Computed values

Q: What does PBE give for ordered Cs0.75Rb0.25 (Fm-3m) ((111)-plane biaxial strain: +2%, cell clamped out of plane)?
A: The DOS within ~0.2 eV of EF is 1.095 states/eV per atom and the mean Fermi speed is 4.557 10⁵ m/s.

Q: What does PBEsol give for Zr2MoN3 (P-3m1) (-1.6% uniaxial strain along [0001])?
A: The DOS within ~0.2 eV of EF is 0.516 states/eV per atom, the strain energy is 2.181 meV atom⁻¹ and the stress along the uniaxial loading direction (positive for tension) is -3.963 GPa.

Task: estimate the PBEsol result for fcc Nb.
Answer: DOS within ~0.2 eV of EF 1.499 states/eV per atom and mean Fermi speed 5.128 10⁵ m/s

Task: estimate the PBEsol result for PbCdSTe (P4/mmm).
Answer: DOS within ~0.2 eV of EF 0.147 states/eV per atom

Experiment gives BaMn2Sb2 (I4/mmm) an ordered moment of 3.83 μB (tetragonal ThCr2Si2-type, single crystal, for Mn, 6 K, single-crystal neutron diffraction).
Task: estimate the LDA result for BaMn2Sb2 (I4/mmm) (remark: not the ground state).
Answer: DOS within ~0.2 eV of EF 1.005 states/eV per atom, electron spin polarization in an energy window around EF -32.62 % and maximum local spin moment 3.134 μ_B

Task: estimate the PBE result for Au2CuIn (Pmm2) (on the lattice of Au2AgIn).
Answer: DOS within ~0.2 eV of EF 0.293 states/eV per atom and mean Fermi speed 10.42 10⁵ m/s

Q: What does r2SCAN+D3(BJ) give for Ag2AuAsCl6 (Fm-3m)?
A: The DOS within ~0.2 eV of EF is 0.114 states/eV per atom.

Task: estimate the PBE result for LiGe2C4 (Amm2).
Answer: DOS within ~0.2 eV of EF 0.305 states/eV per atom

Task: estimate the rev-vdW-DF2 result for YCl (R-3m).
Answer: DOS within ~0.2 eV of EF 1.646 states/eV per atom and mean Fermi speed 0.924 10⁵ m/s

Task: estimate the r2SCAN+SOC result for KLaNb2O6 (P4/mmm) ([001], [100] shear strain component = +3.6%).
Answer: DOS within ~0.2 eV of EF 0.288 states/eV per atom

Q: What does SCAN give for ReWSe2Te2 (P-6m2)?
A: The DOS within ~0.2 eV of EF is 0.371 states/eV per atom.

Q: What does r2SCAN+rVV10 give for RuIr3Ni2Si3 (P3m1) (uniaxial [0001] strain of -3%, laterally clamped)?
A: The DOS within ~0.2 eV of EF is 0.633 states/eV per atom.

Task: estimate the r2SCAN result for ordered Ga0.5Al0.5 (C2/m) (remark: doubtful: the k-mesh, or the interpolation on it, may be too coarse).
Answer: DOS within ~0.2 eV of EF 0.359 states/eV per atom

Task: estimate the optB88-vdW result for InBSi (P63/mmc).
Answer: DOS within ~0.2 eV of EF 0.233 states/eV per atom

Task: estimate the r2SCAN result for ordered Ta0.5Nb0.5W (F-43m).
Answer: DOS within ~0.2 eV of EF 0.689 states/eV per atom and mean Fermi speed 6.855 10⁵ m/s

Task: estimate the PBE result for Ca2AgSn (Amm2).
Answer: DOS within ~0.2 eV of EF 0.484 states/eV per atom